- Pd5HgSe (P4/mmm): HSEsol average DOS within approximately ±0.4 eV of the Fermi level 0.244 states/eV per atom
- ZrPt2S2Se4 (Cm), two-dimensional (2D) nanosheet, N = 4 layers: TASK (remark: doubtful) ionization potential (IP) 5.91 eV
- Sr2CdSb2 (Cmc21): HSE06 hybrid DFT calculated minimum vertical band gap 1.271 eV
- In4HgTe3 (P2/c), neutral Hg(In) (next to 2 Hg and 4 Te), 32 atoms/cell: DFT (PBEsol) average DOS within approximately ±0.4 eV of the Fermi level 0.372 states/eV per atom
- Zr2N(10-10) surface (P-3m1), t_film = 8.5 Å: v2-sregTM average DOS within approximately ±0.2 eV of the Fermi level 1.239 states/eV per atom
- SrTiF6(11-20) surface (R-3m), t_film = 14.3 Å: SOGGA conduction band minimum below the vacuum level 4.58 eV
- Pb6S5 (C2/m): N12 calculated E_gap 0.00 eV
- TaWMo2N4 (C2), neutral C(i), relative to the pure elements, supercell of 24 atoms: LAK (remark: doubtful: it includes the strain energy of another functional's geometry) defect formation energy 4.01 eV
- Lu2Te3 (Fddd): DFT (PBEsol) V/N 31.6 A^3/atom
- Ba3Sr (Cmcm), neutral V(Sr), 32-atom cell, Sr-rich growth conditions: PET-OMAD-S (machine-learned potential) defect formation energy 0.72 eV
- Mo2Ir3Co3 (Amm2): SOGGA net magnetic moment μ 0.25 μ_B/atom
- PtCuAl6 (Pmmm), Au(Pt), doped with 16.7% gold: OFR2 average DOS within approximately ±0.4 eV of the Fermi level 0.337 states/eV per atom
- CuAlTe2 (I-42d), Hf substituting for Al, 10% Hf: DFT (PBEsol) (remark: doubtful) calculated largest spacing between adjacent energy levels near the Fermi level 0.833 eV [experiment: undoped CuAlTe2 (I-42d): band gap 2.18 eV (single crystal, 80 K, absorption edge from transmission and reflection)]
- Cs3IrF6 (C2/m): optB88-vdW effective mass of electrons 0.47 mₑ
- Cu7Al3(110) surface (C2/m), t_film = 3.6 Å: EAM (force field) (remark: doubtful: the cells may differ in a second way, such as a distortion that only some of them made, so their differences needn't come from the stated change) γ_surf 1.66 J m⁻²
- ScHf2Zr3N6(010) surface (C2/m), t_film = 14.4 Å: HSE06 hybrid DFT average DOS within approximately ±0.2 eV of the Fermi level 0.313 states/eV per atom